Calculated properties

We ran linear response in PBEsol on Th₃C₂N [P-3m1] and found that its electron-phonon coupling λ is 0.77. We ran r2SCAN+rVV10 on Sr₂Pt₁₀H [Cmmm] and found that its net moment is 0.00 μB per atom. As measured, Li2LaTa2O7 (I4/mmm) has a volume of 12.25 Å³/atom (diffraction). When Li₂LaTa₂O₇ [I4/mmm] is calculated with DFT (r2SCAN), the volume is 12.0 Å³ per atom. When Li2InSn [Fm-3m] is calculated with DFT (r2SCAN), the density is 5.25 g/cm³, the energy above competing phases is 25 meV/atom, the cohesive energy is 2.54 eV/atom and the states at Fermi level is 0.23 per eV per atom. Experimentally, PdCl2 (orthorhombic, Pnnm) has a density of 4 g/cm³ (291 K). We ran HSE06+D3 on gamma-PdCl₂ and found that its computed least direct gap is 2.50 eV and its density is 4.56 g/cm³. When NaBaH₃ [Pm-3m] is calculated with DFT (r2SCAN), the computed least direct gap is 3.19 eV. We ran r2SCAN, from the optical spectrum on SrZn₂ [P6₃/mmc] and found that its plasma energy of the free electrons is 4.05 eV. When Rh₆PbSbAs₃ [P-6m2] is calculated with DFT (r2SCAN), the energy of formation is -0.43 eV per atom. We ran hybrid DFT (HSE06) on KInTe₂ [I-4m2] and found that its computed band gap is 1.37 eV. When IrCuGaAl [Cmme] is calculated with DFT-PBEsol, the resistivity at 300 K is 20.8 μΩ cm. We ran a learned potential, harmonic, on a structure that the potential relaxed and DFT didn't on BaAuPb₃ [I4mm] (element: Ba) and found that its lowest optical phonon at Γ (negative if imaginary) by a learned potential is 28 cm⁻¹, its highest phonon at Γ without the LO shift by a learned potential is 127 cm⁻¹, its lowest phonon among the waves that double the cell (negative if imaginary) by a learned potential is 17 cm⁻¹, its most imaginary phonon (negative, or 0 if there is none) by a learned potential is 0 cm⁻¹, its top of the phonon spectrum by a learned potential is 131 cm⁻¹ and its mean phonon frequency by a learned potential is 70 cm⁻¹. When Rb₂InCrBr₆ [P-1] is calculated with DFT (r2SCAN), the mean electron mass is 3.59 electron masses. When SrRu₂Si₂ [I4/mmm] is calculated with DFT (r2SCAN), the net moment is 0.00 μB per atom. When Y₂Tl₅O₂ [I4/mmm] is calculated with r2SCAN+rVV10, from the Fermi surface, the mean plasma frequency is 5.04 eV. When Nb₁₂AlSiSb₂ [Fm-3] is calculated with DFT-PBEsol, the shear modulus is 71 GPa and the Young's modulus is 189 GPa. When LiBO2 (P21/c) is measured, the volume is 9.26 Å³/atom (diffraction). When LiBO₂ [Pca2₁] is calculated with DFT (r2SCAN), the volume is 8.8 Å³ per atom.